First-principles data

PBEsol gives Mo₆C₅ (C2/m, No. 12) a cell volume per atom of 11.0 A^3/atom.
PBEsol gives NaLiGa8 (C2/m) a cell volume per atom of 19.0 A^3/atom.
LDA gives Li₂SrGeS₄ (I4̄2m, No. 121) a cell volume per atom of 19.8 A^3/atom. Experimentally, Li2SrGeS4 (I-42m) has a volume of 20.73 Å³/atom (293 K, diffraction).
PBE gives cupric oxide (P4₂/mmc, No. 131) a cell volume per atom of 11.3 A^3/atom. In experiments on CuO (C2/c), the volume is 10.13 Å³/atom (diffraction).
PBEsol gives SnGeSi₄ (Cm, No. 8) a cell volume per atom of 24.4 A^3/atom.
MACE-MPA-0 (machine-learned potential) gives AlGaZnO₄ (R3m, No. 160) a cell volume per atom of 10.7 A^3/atom.
r2SCAN+D3(BJ) gives Bi₃SbTe₆ (Pm, No. 6) a cell volume per atom of 34.5 A^3/atom.
PBEsol+D3 gives In₄AlP₄Sb (I4̄, No. 82) a cell volume per atom of 25.7 A^3/atom.
PET-OMAD-S (machine-learned potential) gives Al2B4N3P3 (Cm) a cell volume per atom of 13.0 A^3/atom.
MACE-MPA-0 (machine-learned potential) predicts that HfZr₄O₁₀ (I4/m, No. 87) has a cell volume per atom of 11.3 A^3/atom.
SevenNet-0 (machine-learned potential) predicts that ilmenite-type magnesium metagermanate has a cell volume per atom of 10.1 A^3/atom. Experimentally, it has a volume of 9.67 Å³/atom (diffraction).
PBE predicts that HfW₃O₈ (P1, No. 1) has a cell volume per atom of 10.8 A^3/atom.
PBEsol gives Ti₄CS (F222, No. 22) a cell volume per atom of 15.0 A^3/atom.
PBE gives TaNb2B2 (P4/mbm) a cell volume per atom of 12.7 A^3/atom.
PET-OMAD-S (machine-learned potential) predicts that Pd₅Pt₃Ge₄Si₄ (Cm, No. 8) has a cell volume per atom of 15.3 A^3/atom.
PET-MAD-S 1.6 (machine-learned potential) predicts that In₂Ga₂PAs₃ (Cm, No. 8) has a cell volume per atom of 25.0 A^3/atom.